LDA predicts that Zr6C5 (C2/m) (remark: doubtful: it includes the strain energy of another functional's geometry) has a formation enthalpy of -0.89 eV/atom.
MACE-MPA-0 (machine-learned potential) predicts that ordered CuS0.6Se0.4 (R3m) has a formation enthalpy of -0.17 eV/atom.
r2SCAN+D3(BJ) gives bismuth disulfide (Pa-3) a formation enthalpy of -0.09 eV/atom.
PET-OMat-S (machine-learned potential) gives MoVN2 (R-3m) a formation enthalpy of -0.60 eV/atom.
PBEsol predicts that AlIn2GaAs2Bi2 (Pmm2) has a formation enthalpy of -0.05 eV/atom.
SCAN gives AlGaO3 (Cm) (remark: doubtful: it includes the strain energy of another functional's geometry) a formation enthalpy of -2.74 eV/atom.
PBE predicts that ZnMg5O6 (P-3m1) (remark: doubtful: it includes the strain energy of another functional's geometry) has a formation enthalpy of -2.45 eV/atom.
PET-OMAD-S (machine-learned potential) predicts that GaAu2BSi2 (P-6m2) has a formation enthalpy of 0.60 eV/atom.
PBEsol predicts that VTa2C2Si (I4mm) has a formation enthalpy of -0.34 eV/atom.
PBE predicts that Al8Fe4Sm (I4/mmm) has a formation enthalpy of -0.42 eV/atom.
PBE predicts that TiZrCa2O6 (P4mm) (remark: doubtful: it includes the strain energy of another functional's geometry) has a formation enthalpy of -3.13 eV/atom.
PET-OMat-S (machine-learned potential) predicts that GaInAsI (P-6m2) (remark: doubtful: it includes the strain energy of another functional's geometry) has a formation enthalpy of -0.17 eV/atom.
PBE+U gives In2Eu2O2S3 (C2/m) a formation enthalpy of -1.90 eV/atom.
PBEsol predicts that AlRe2B2 (Cmmm) has a formation enthalpy of -0.24 eV/atom.
PBE+D3(BJ) gives Cu2ZnP2 (I4/mmm) a formation enthalpy of 0.09 eV/atom.
r2SCAN predicts that rutile titania (P4_2/mnm) has a formation enthalpy of -3.32 eV/atom. In the lab, it shows a formation enthalpy of -944.75 kJ/mol (rutile, 298.15 K, oxygen combustion calorimetry).
r2SCAN+D3(BJ) gives lithium metaphosphate (R3m) a formation enthalpy of -2.16 eV/atom. Experimentally, LiPO3 (monoclinic, P2/c) has a formation enthalpy of -1254.8 kJ/mol (298 K).
LDA gives PbCsClBr2 (P4/mmm) a formation enthalpy of -1.56 eV/atom.
r2SCAN predicts that NbLiO2S (Cc) (remark: doubtful: it includes the strain energy of another functional's geometry) has a formation enthalpy of -2.05 eV/atom.
r2SCAN gives SrPbTi2O6 (P4/mmm) a formation enthalpy of -3.03 eV/atom.
PBEsol predicts that iron platinum (Pm-3m) (remark: not the ground state) has a formation enthalpy of -0.01 eV/atom. Measurements on FePt (P4/mmm) find a formation enthalpy of -45.9 kJ/mol (give or take 0.02).
PBE predicts that Nb4Li5O8 (F-43m) has a formation enthalpy of -2.07 eV/atom.
TPSS gives cubic perovskite rubidium germanium bromide a formation enthalpy of -1.17 eV/atom.
r2SCAN predicts that NbBiTe4 (P2_1/m) has a formation enthalpy of -0.21 eV/atom.
PBE+rVV10L gives MoSSe (P-3m1) a formation enthalpy of -0.81 eV/atom.
PBEsol gives Heusler Co2VSi a formation enthalpy of -0.47 eV/atom.
PBEsol gives KScCo2O6 (P4/mmm) a formation enthalpy of -1.54 eV/atom.
rev-vdW-DF2 gives Pt2SnS3Se3 (P3m1) a formation enthalpy of -0.39 eV/atom.
PBE+D3(BJ) gives Zn3S2Se (I-4m2) a formation enthalpy of -0.82 eV/atom.
MACE-MPA-0 (machine-learned potential) gives ordered Ge0.5Sn0.5O2 (P321) a formation enthalpy of -1.59 eV/atom.
PW91 predicts that Mo2HfN3 (Cm) (remark: doubtful: it includes the strain energy of another functional's geometry) has a formation enthalpy of -0.80 eV/atom.
PBE+U predicts that Mn3Na2SbO8 (P31c) has a formation enthalpy of -2.00 eV/atom.